Computed values

Q: What does PBE0@PBE give for yttrium tantalum oxide (YTaO4) (I-4m2, no. 119)?
A: The calculated smallest direct gap is 5.578 eV.
In experiments on YTaO4 (C2/c), the optical gap is 5.0 eV (single crystal, absorption edge from Tauc plots of polarized transmittance).

Task: estimate the HSE06 result for Ti2Si3C5 (P3m1, no. 156) (external pressure of 20 GPa).
Answer: calculated smallest direct gap 1.976 eV

Task: estimate the GW (G0W0 from PBE) result for gallium nitride (GaN) (+3% biaxial strain in (11-20), no Poisson relaxation).
Answer: calculated smallest direct gap 2.465 eV
Experimentally, unstrained GaN (P63mc) has a band gap of 3.4 eV (bulk).

Task: estimate the PBE0@PBE result for WMo3S3Te5 (Pm, no. 6).
Answer: calculated smallest direct gap 2.107 eV

Q: What does PBEsol give for BaZnF4 (Cmc21) (+1% uniaxial strain along [100])?
A: The calculated smallest direct gap is 4.650 eV.

Task: estimate the PBE result for indium gallium zinc oxide (InGaZnO4) (R3m, no. 160) (-0.5% uniaxial strain parallel to [11-20]).
Answer: calculated smallest direct gap 1.072 eV
Experimentally, unstrained InGaZnO4 (R-3m) has a band gap of 3.27 eV (powder, optical gap).

Q: What does PBEsol0 give for lead zirconium tin oxide (Pb3ZrSn2O9) (P-3m1, no. 164)?
A: The calculated smallest direct gap is 4.675 eV.

Task: estimate the r²SCAN result for intermetallic CsAu (Pm-3m, no. 221) (-1.5% uniaxial strain parallel to [111]).
Answer: calculated smallest direct gap 1.472 eV

Task: estimate the WC result for copper indium oxide (CuInO2) (P63/mmc, no. 194) (fixed CuGaO2 cell).
Answer: calculated smallest direct gap 1.268 eV

Task: estimate the PBEsol result for calcium vanadium nitride (Ca2VN3) (C2/c, no. 15) ((001)-plane biaxial strain: +2.25%).
Answer: calculated smallest direct gap 1.808 eV

Task: estimate the LDA result for gallium indium nitride (GaInN2) (R-3m, no. 166) (fixed GaScN2 cell).
Answer: calculated smallest direct gap 0.759 eV
In experiments on In0.5Ga0.5N (alloy, wurtzite, P63mc), the band gap is 1.75 eV (film, 295 K, optical absorption).

Q: What does HSE06 give for nickel oxide (NiO) (P42/mmc, no. 131) (under uniaxial strain of +2% in the [100] direction, other dimensions fixed)?
A: The calculated smallest direct gap is 2.259 eV.
Experimentally, unstrained NiO (R-3m) has a band gap of 4.0 eV (powder, O K-edge x-ray emission and absorption).

Task: estimate the HSE06+D3(BJ)-ATM result for GeSi4C5 (R3m).
Answer: calculated smallest direct gap 3.651 eV

Task: estimate the PBEsol result for rutile-type SiO2 (-1.5% uniaxial strain parallel to [100]).
Answer: calculated smallest direct gap 5.409 eV
Measurements on unstrained SiO2 (P42/mnm) find an optical gap of 8.75 eV (single crystal, 290 K, optical absorption threshold).

Task: estimate the HSE06@PBE result for beta-Mg3As2 (P-3m1) (+2% biaxial strain in the (10-10) plane).
Answer: calculated smallest direct gap 1.621 eV
Experimentally, unstrained Mg3As2 (cubic, Ia-3) has a band gap of 2.6 eV.

Q: What does HSE06@PBE give for SnSiO4 (P21, no. 4) (external pressure of 4.5 GPa)?
A: The calculated smallest direct gap is 4.121 eV.

Q: What does GW (G0W0 from PBE) give for CsICl2 (R-3m, no. 166) (shear strain of +3% between the [0001] and [1-100] directions)?
A: The calculated smallest direct gap is 4.745 eV.

Task: estimate the GW (G0W0 from PBE) result for rock-salt LiCl (Fm-3m, no. 225) (external pressure of 6 GPa).
Answer: calculated smallest direct gap 9.914 eV
When LiCl (Fm-3m) at ambient pressure is measured, the band gap is 9.4 eV.

Task: estimate the PBEsol result for molybdenum tungsten oxide (MoWO6) (P4mm, no. 99) (-2.4% uniaxial strain parallel to [110]) (remark: doubtful: the cells may differ in a second way, such as a distortion that only some of them made, so their differences needn't come from the stated change).
Answer: calculated smallest direct gap 0.349 eV

Q: What does HSE06 give for hexagonal CdSe?
A: The calculated smallest direct gap is 1.626 eV.
When it is measured, the band gap is 1.74 eV (300 K).

Q: What does HSE06@PBE give for ZrSiO4 (F-43m, no. 216)?
A: The calculated smallest direct gap is 6.453 eV.

Q: What does HSE06@PBE give for magnesium zinc oxide (MgZn2O3) (I-4m2, no. 119) ((100)-plane biaxial strain: -0.5%)?
A: The calculated smallest direct gap is 3.248 eV.
In experiments on MgZn2O3 (alloy, P63mc), the band gap is 3.99 eV (film, optical transmission).

Task: estimate the GW (G0W0 from PBEsol) result for wurtzite BeTe (-2.25% biaxial strain in (0001), no Poisson relaxation).
Answer: calculated smallest direct gap 4.010 eV
Experimentally, unstrained BeTe (zinc blende, F-43m) has a smallest direct gap of 4.1 eV (300 K, optical reflection).

Q: What does HSEsol give for a sheet of WSSe?
A: The calculated smallest direct gap is 2.217 eV.

Task: estimate the HSE06@PBE result for hafnium zirconium oxide (Hf3ZrO8) (P-42m, no. 111) ((001)-plane biaxial strain: -2.25%).
Answer: calculated smallest direct gap 6.561 eV

Q: What does r2SCAN+rVV10 give for alpha-SnO (P4/nmm)?
A: The calculated smallest direct gap is 2.245 eV.
In the lab, SnO (P4/nmm) shows a smallest direct gap of 2.27 eV.

Q: What does rev-vdW-DF2 give for Cs2Pb2ClBr5 (Fmm2, no. 42) ((010)-plane biaxial strain: -2.4%)?
A: The calculated smallest direct gap is 1.613 eV.

Q: What does PBEsol give for cubic KTaO3?
A: The calculated smallest direct gap is 2.709 eV.
When it is measured, the smallest direct gap is 4.35 eV (single crystal, spectroscopic ellipsometry).

Q: What does HSE06 give for MgCuP (Pnma) (+4.5% shear strain between [100] and [001])?
A: The calculated smallest direct gap is 1.431 eV.

Task: estimate the PW91 result for BaSc2Si2O8 (P-3c1, no. 165).
Answer: calculated smallest direct gap 4.702 eV

Task: estimate the HSE06 result for SnGeO4 (I-4m2, no. 119).
Answer: calculated smallest direct gap 3.208 eV

Q: What does PBEsol give for AlBN2 (Cm) (+0.8% biaxial strain in the (100) plane)?
A: The calculated smallest direct gap is 3.304 eV.